Computed values

Sn2GeSe6 [R-3], ultrathin sheet, layer count 1 / MS2 / ionization potential 6.02 eV
(11-20) ordered PbSe0.8Te0.2 surface [R-3m], slab thickness = 8.7 Å / LDA / CBM depth below vacuum 4.08 eV
RuTiTaHfO8 [P-1] / r2SCAN (remark: doubtful: the cell and its end members may not have kept one structure) / E_mix (ref. HfTaTi2O8 and HfTaRu2O8, both C2/m) -30.25 meV atom⁻¹
Bi3Sb [Fm-3m] / r²SCAN+SOC (remark: doubtful) / average DOS within approximately ±0.4 eV of the Fermi level 0.595 states/eV per atom
WNbS4 [Cm], ultrathin sheet, N = 2 layers / PBE / work function φ 5.98 eV
baddeleyite (zirconium dioxide), (010) slab, slab thickness = 5.2 Å / PBEsol / surface energy σ 2.42 J m-2; vs lab value: ZrO2 (monoclinic, P21/c): mean surface energy 3.4 J/m² (surface enthalpy, anhydrous surface, averaged over facets, calorimetry on nanoparticles)
Zr2Si [I4/mcm], (101) surface, 6.2 Å film / LDA (remark: doubtful: it includes the strain energy of another functional's geometry) / surface energy σ 2.26 J m-2
Bi2Sb2Se3Te3, ultrathin sheet / PBE (remark: doubtful) / CBM depth below vacuum 4.95 eV
3R-NbS2 [R3m], sheet, 2 layers / r²SCAN+rVV10 / calculated electronic band gap 0.00 eV; vs lab value: bulk NbS2 (P63/mmc): band gap 0 eV (a metal, no gap)
InGaN2 [P3m1], (11-20) surface, 5.0 Å film / HSE06@PBE / CBM depth below vacuum 4.50 eV
Al5GaAs6 [Cm], Si(As) (site 2 of 6), 1 in every 18 substituted / PBE / substitution energy 1.87 eV
WMo3Se8 [P-6m2], neutral Mo vacancy (site 2 of 2), 36-atom cell, from the pure elements / PBE+D3(BJ) / defect formation enthalpy ΔH_f 5.42 eV
AgCuCl2 [P-4m2] / GFN1-xTB (tight binding) / highest Γ-point phonon frequency of the simulation cell 249.6 cm-1
aluminum antimonide (AlSb), (110) slab, slab thickness = 8.8 Å / HSE06@PBE / calculated minimum direct band gap 1.870 eV; vs lab value: bulk AlSb (F-43m): smallest direct gap 2.39 eV (extrapolated to 0 K)
Sb4S3Te3 [Cm], (010) surface, 8.2 Å film / PBEsol / mean NN distance 2.572 Å / height difference between the highest and lowest nuclei in the film 10.07 Å / closest atom–atom distance 2.428 Å
sodium selenite (Na2SeO3) [P321] / PBEsol / lattice parameter a 5.592 Å / c 6.324 Å
hexagonal pentatitanium trisilicide, Ga(Si), 1 in every 12 substituted / revPBE / average DOS within approximately ±0.4 eV of the Fermi level 0.687 states/eV per atom
ordered MoS0.5Se1.5 [P3m1], As(S), 1 in every 4 substituted / r²SCAN+D3(BJ) / substitution energy 1.82 eV
PtCu5 [P-3m1] / EAM (force field) / G_VRH 41.34 GPa / Hill-averaged Young's modulus 112.8 GPa / C11 210.3 GPa / C12 111.6 GPa / C13 89.97 GPa / C33 236.7 GPa
(10-10) ReMo surface [R-3m], slab thickness = 5.6 Å / PBE / work function φ 4.39 eV
hexagonal InGaO3 [P63/mmc], neutral Ga-on-In antisite, 30-atom cell, from the pure elements / WC (remark: doubtful: it includes the strain energy of another functional's geometry) / defect formation enthalpy ΔH_f -0.36 eV
In3GaSe2S2 [P3m1], Al substituting for Ga, under -3% of biaxial strain in the (0001) plane, 1 in 4 / PBE+D3(BJ) / lattice parameter a 3.770 Å / c 16.61 Å / mean distance between the dopant and its 4 nearest neighbours 2.491 Å / atomic volume change ΔΩ/Ω_0 0.059 %
Ge6SeTe5 [Cm] / HSE06@PBE / calculated largest energy gap near the Fermi level 0.748 eV / calculated energy gap between occupied and unoccupied states 0.748 eV
niobium dioxide (NbO2) [C2/m], (100) slab, slab thickness = 6.1 Å / PBEsol / average DOS within approximately ±0.2 eV of the Fermi level 0.530 states/eV per atom